Simulation summary

| Crystal | Space group | System | observed | Theory | Result |
|---|---|---|---|---|---|
| Ag4Mo5O17 | P-1 | temperature: 100 | - | Boltzmann equation in r2SCAN | mean relative phonon linewidth at 100 K (BTE, r2SCAN) 2.64 %; relative coherence contribution to the lattice thermal conductivity at 100 K (BTE, r2SCAN) 28.24 % |
| ordered Mg0.75Zn0.25S | Pmn2_1 | temperature: 300 | - | Boltzmann equation in PET-MAD, on a structure that the potential relaxed and DFT didn't | coherence fraction κ_C/κ_L at 300 K (MLIP, BTE) 1.40 %; proportion of heat-carrying phonon scattering due to 4-phonon interactions at 300 K (Peierls-Boltzmann equation, machine-learning force field) 9.0 %; mean free path above which phonons carry half of the heat at 300 K (Boltzmann transport, machine-learned potential) 103.7 nm; κ_lat (a axis, 300 K, MLIP-BTE) 15.95 W/(m K); b-axis lattice thermal conductivity at 300 K (machine-learned interatomic potential, phonon BTE) 13.84 W/(m K); MLIP-based BTE lattice thermal conductivity along c at 300 K 16.04 W/(m K) |
| GeSbTe3 | R3m | - | - | Eliashberg theory (on r2SCAN's linear response, with PBEsol's spin-orbit correction) | product λ⟨ω²⟩ of EPC constant and mean square phonon frequency in r2SCAN, with any SOC correction 53 meV²; logarithmic moment ω_log of the Eliashberg spectral function at the r2SCAN level, after any spin-orbit correction 7.1 meV |
| β-Si3N4 | - | - | bulk modulus 270 GPa (equation of state) | r2SCAN+rVV10 | incompressibility 257 GPa |
| Cr2SiB2 | Cmmm | (041) face, no spin | - | r²SCAN | E_vac − E_F 4.60 eV |
| Ca2Au3Ga2 | Cmcm | - | - | r²SCAN | formation energy from the elements -0.71 eV per atom |
| Sb2TeS2 | R-3m | - | - | r2SCAN's bands fitted to HSE06's (with spin-orbit coupling) | bandgap of the input band structure (HSE06 with SOC) 1.03 eV |
| Mg2GeSiN4 | Pmn2_1 | - | - | an optimally tuned hybrid (PBE-based) | tuned short-range Fock exchange fraction α 27.1 %; spread Ω of the Wannier function used in the optimal tuning 1.54 Å² |